Bi₂Cd₂Na₃KO in #71 was studied in r2SCAN+rVV10, where its net magnetization equals 0.0 μB/atom.
Within hybrid DFT (HSE06), Ba2CuSe3 in P4/nmm is found to have a theoretical Eg of 0.0 eV.
Ni₂Mg₅O₈ in #71 (start: r²SCAN) was studied in G0W0@r2SCAN, where its G0W0 quasiparticle band gap (r2SCAN starting point) equals 2.46 eV, its minimum direct quasiparticle gap within a single spin channel (G_0W_0, r²SCAN starting point) equals 2.48 eV, its CBM spin splitting (G0W0, r²SCAN starting point) equals 0.00 eV and its energy separation between the spin-up and spin-down valence band maxima in single-shot GW starting from r2SCAN equals 0.00 eV.
Th3As4 in I-43d was studied in hybrid DFT (HSE06), where its theoretical smallest direct band-gap energy Eg,dir equals 0.74 eV. When it is measured, the band gap is 0.43 eV (experimental value quoted from the Gmelin handbook).